{"formula": "Ti4NiRh", "sg": "P4/mmm, No. 123", "xc": "AM05+SOC", "density of states within about 0.2 eV of the Fermi energy [states/eV per atom]": 0.713}
{"formula": "FeRhPtAu5", "sg": "Pmm2", "xc": "DFT-PBEsol", "density of states within about 0.2 eV of the Fermi energy [states/eV per atom]": 0.652, "spin polarisation of the electronic states near the Fermi level [%]": -39.89, "isotropic shear modulus μ (Hill approximation) [GPa]": 40.06, "VRH Young's modulus [GPa]": 112.4, "largest local spin magnetic moment μ_spin [μ_B]": 3.218, "Poisson's ratio (Voigt–Reuss–Hill average)": 0.403}
{"formula": "Au2InGa2", "sg": "P63/mmc", "xc": "rev-vdW-DF2", "density of states within about 0.2 eV of the Fermi energy [states/eV per atom]": 0.345}
{"formula": "LaPt4Ag", "sg": "F-43m, No. 216", "xc": "DFT (LDA)", "density of states within about 0.2 eV of the Fermi energy [states/eV per atom]": 0.698}
{"formula": "Y5Cu4Al", "sg": "P4/mmm", "case": "on the lattice of Sc5Cu4Al", "xc": "OFR2", "density of states within about 0.2 eV of the Fermi energy [states/eV per atom]": 0.489}
{"formula": "NiAs-type NbS", "xc": "hybrid DFT (HSE06)", "density of states within about 0.2 eV of the Fermi energy [states/eV per atom]": 0.531, "⟨vF⟩ [10⁵ m/s]": 6.711}
{"formula": "Sn2ZnSb2", "sg": "P3m1, No. 156", "xc": "hybrid DFT (HSE06)", "density of states within about 0.2 eV of the Fermi energy [states/eV per atom]": 0.387}
{"formula": "Ir4Pd5", "sg": "I4/mmm", "xc": "DFT (r2SCAN)", "density of states within about 0.2 eV of the Fermi energy [states/eV per atom]": 1.122}
{"formula": "ScAuAg", "sg": "I4mm, No. 107", "xc": "hybrid DFT (HSE06)", "density of states within about 0.2 eV of the Fermi energy [states/eV per atom]": 0.290, "⟨vF⟩ [10⁵ m/s]": 6.720, "isotropic shear modulus μ (Hill approximation) [GPa]": 49.30, "VRH Young's modulus [GPa]": 128.6, "single-crystal elastic constant C11 [GPa]": 140.1, "single-crystal elastic constant C12 [GPa]": 103.6}
{"formula": "Rh2CoCuAl4", "sg": "R-3m, No. 166", "xc": "DFT-PBEsol", "density of states within about 0.2 eV of the Fermi energy [states/eV per atom]": 0.502, "single-crystal elastic constant C11 [GPa]": 298.3, "single-crystal elastic constant C12 [GPa]": 145.9, "single-crystal elastic constant C13 [GPa]": 109.8, "single-crystal elastic constant C33 [GPa]": 327.2, "single-crystal elastic constant C44 [GPa]": 33.65}
{"formula": "Ti2NbCrC3", "sg": "Cm", "xc": "DFT (r2SCAN)", "remark": "doubtful: a missing or small moment may come from starting with too little spin, or none", "density of states within about 0.2 eV of the Fermi energy [states/eV per atom]": 0.500}
{"formula": "MoIrCo", "sg": "P21/m, No. 11", "xc": "r2SCAN+rVV10", "density of states within about 0.2 eV of the Fermi energy [states/eV per atom]": 0.821}
{"formula": "SrPd2AsP3", "sg": "Imm2, No. 44", "case": "-0.8% biaxial strain parallel to (010)", "xc": "DFT (LDA)", "density of states within about 0.2 eV of the Fermi energy [states/eV per atom]": 0.180, "E_strain [meV/atom]": 1.461, "direction-averaged in-plane stress σip (positive for tension) [GPa]": -1.592}
{"formula": "Zn2GaMg", "sg": "Pmma", "case": "+1% uniaxial strain along [001]", "xc": "r2SCAN+SOC", "density of states within about 0.2 eV of the Fermi energy [states/eV per atom]": 0.297}
{"formula": "TaWCo3Cu", "sg": "R3m, No. 160", "xc": "hybrid DFT (HSE06)", "density of states within about 0.2 eV of the Fermi energy [states/eV per atom]": 0.544, "spin polarisation of the electronic states near the Fermi level [%]": -20.08, "largest local spin magnetic moment μ_spin [μ_B]": 2.179}
{"formula": "V2CoNiSi2", "sg": "P-4m2", "case": "+0.5% biaxial strain in the (001) plane", "xc": "AM05", "density of states within about 0.2 eV of the Fermi energy [states/eV per atom]": 1.078, "largest local spin magnetic moment μ_spin [μ_B]": 0.001}
{"formula": "Hf2TlC MAX phase", "case": "+1.5% [0001] uniaxial strain", "xc": "v2-sregTM", "density of states within about 0.2 eV of the Fermi energy [states/eV per atom]": 0.240}
{"formula": "Sr2MgSn3", "sg": "Cm, No. 8", "xc": "vdW-DF3-opt1", "density of states within about 0.2 eV of the Fermi energy [states/eV per atom]": 0.263}
{"formula": "MoCrPt6", "sg": "P4/mmm, No. 123", "case": "(100) biaxial strain, ε∥ = +3%, ε⊥ = 0", "xc": "DFT (r2SCAN)", "density of states within about 0.2 eV of the Fermi energy [states/eV per atom]": 0.812, "spin polarisation of the electronic states near the Fermi level [%]": 45.61, "largest local spin magnetic moment μ_spin [μ_B]": 3.634, "E_strain [meV/atom]": 42.54, "direction-averaged in-plane stress σip (positive for tension) [GPa]": 13.81}
{"formula": "Cd2OSe", "sg": "P4/nmm", "case": "on the lattice of Ca2OSe", "xc": "MS1", "density of states within about 0.2 eV of the Fermi energy [states/eV per atom]": 0.237}
{"formula": "WPt2Co", "sg": "Cmcm", "case": "at 2 GPa", "xc": "DFT-PBEsol", "density of states within about 0.2 eV of the Fermi energy [states/eV per atom]": 0.894, "spin polarisation of the electronic states near the Fermi level [%]": -33.63, "largest local spin magnetic moment μ_spin [μ_B]": 0.401, "E_MCA (positive: easy axis, negative: easy plane) [meV/atom]": -0.066, "MCA energy density (+ easy axis, − easy plane) [MJ/m³]": -0.766, "orbital part of the moment on the most strongly magnetic element [μ_B]": 0.013}
{"formula": "RuPt2NiAl4", "sg": "Cmmm, No. 65", "xc": "DFT-PBEsol", "density of states within about 0.2 eV of the Fermi energy [states/eV per atom]": 0.335}
{"formula": "Hf5Fe", "sg": "C2/m, No. 12", "case": "+1.5% [001] uniaxial strain", "xc": "DFT-PBEsol", "density of states within about 0.2 eV of the Fermi energy [states/eV per atom]": 1.068, "E_strain [meV/atom]": 1.341, "σ (uniaxial, tension positive) [GPa]": 1.555}
{"formula": "CsCl-type RuAl", "xc": "DFT-PBEsol", "density of states within about 0.2 eV of the Fermi energy [states/eV per atom]": 0.774, "⟨vF⟩ [10⁵ m/s]": 5.698, "isotropic shear modulus μ (Hill approximation) [GPa]": 116.5, "VRH Young's modulus [GPa]": 297.3, "single-crystal elastic constant C11 [GPa]": 342.9, "single-crystal elastic constant C12 [GPa]": 159.9, "expt.": "shear modulus = 106 GPa (polycrystal, experimental column of Table 8), Young's modulus = 267 GPa"}